Calculated properties

* Ba3W2O9 (No. 166): r²SCAN computed band gap 3.16 eV
* ZnInGaS3Te (No. 1): SOGGA hole mass (harmonic mean over directions) 0.392 m_e
* LaAuCo2 (No. 160): PBEsol lowest optical phonon at the zone centre (negative if imaginary) 78.11 cm⁻¹
* rhombohedral LaFeO3 (R-3c), -3% uniaxial strain along [0001], other dimensions held: HSE06 (remark: doubtful) computed band gap 1.66 eV
* BaAs2B2O7 (No. 155): LDA mean electronic relative permittivity 3.635, long-wavelength refractive index (mean over directions) 1.906, birefringence (extraordinary less ordinary index) -0.129
* V2Ru (P-3m1): r²SCAN phonon-limited resistivity at 300 K 12.9 μΩ cm
* Cd2Si2P3As (C2): r²SCAN volume 21.9 Å³ per atom
* fergusonite YNbO4: r²SCAN shear modulus (Hill average) 64.81 GPa, Young's modulus (Hill average) 170.3 GPa, highest zone-centre vibration of the computed cell 812.1 cm⁻¹, Poisson's ratio (Hill average) 0.314, longitudinal speed of sound in a polycrystal 6.571 km/s, transverse speed of sound in a polycrystal 3.424 km/s
* Rb2AuCuTe2 (C2/m): PBEsol+D3(BJ) hole mass (harmonic mean over directions) 0.559 m_e
* Sc6Ga2N (No. 225), under biaxial strain of -0.5% in the (001) plane: PBEsol density of states within about 0.2 eV of the Fermi level 0.811 states/eV per atom, energy relative to the unstrained cell 0.449 meV/atom, mean in-plane stress, positive in tension -0.835 GPa
* AgAlSe2 (No. 156): HSE06 volume 21.4 Å³ per atom; vs measured: AgAlSe2 (I-42d): volume 23.83 Å³/atom (diffraction)
* Mn2FeSi (No. 216), lattice parameters set to Mn2FeGe values: PET-OMat-S (machine-learned potential) (remark: without LO-TO splitting) highest zone-center phonon 307 cm⁻¹
* TaPtGa (F-43m): PBEsol (remark: without LO-TO splitting) highest zone-center phonon 202 cm⁻¹
* Li2AlO2F (No. 164): PBEsol lowest optical phonon at the zone centre (negative if imaginary) 153.8 cm⁻¹, mean electronic relative permittivity 2.751, mean lattice thermal conductivity at 300 K 14.42 W/(m K), lattice thermal conductivity across the c axis at 300 K 18.20 W/(m K), lattice thermal conductivity along the c axis at 300 K 6.863 W/(m K), mean lattice thermal conductivity at 300 K with a single isotope of each element 14.66 W/(m K)
* MgAl2Se4 (No. 97): PBEsol (remark: without LO-TO splitting) highest zone-center phonon 412 cm⁻¹
* AgCuF6 (No. 149), sheared by +3.6% between the [11-20] and [1-100] axes: HISS lowest optical phonon at the zone centre (negative if imaginary) 148.0 cm⁻¹
* Cu5In (No. 12): LDA (VWN) density of states within about 0.2 eV of the Fermi level 0.312 states/eV per atom
* HfNbP (No. 189): BEEF-vdW formation energy -0.91 eV per atom
* MgTeO4 (No. 82), lattice parameters set to MgSeO4 values: SevenNet-0 (machine-learned potential) (remark: without LO-TO splitting) highest zone-center phonon 798 cm⁻¹
* NbCoPtSi2 (No. 119): PBEsol elastic constant C33 374.0 GPa, elastic constant C44 55.82 GPa, Poisson's ratio (Hill average) 0.340, longitudinal speed of sound in a polycrystal 5.770 km/s, transverse speed of sound in a polycrystal 2.838 km/s, elastic Debye temperature 395.3 K
* TiGeO4 (No. 119): PBEsol volume 11.1 Å³ per atom
* Fe3PtB2 (No. 42): r²SCAN lowest optical phonon at the zone centre (negative if imaginary) -81.18 cm⁻¹
* CsAuBr6 (No. 148): PET-MAD-S 1.6 (machine-learned potential) formation energy -0.69 eV per atom
* W4Se5Te3 (P3m1), +3% uniaxial strain along [1-100]: r2SCAN+rVV10 lowest optical phonon at the zone centre (negative if imaginary) 13.87 cm⁻¹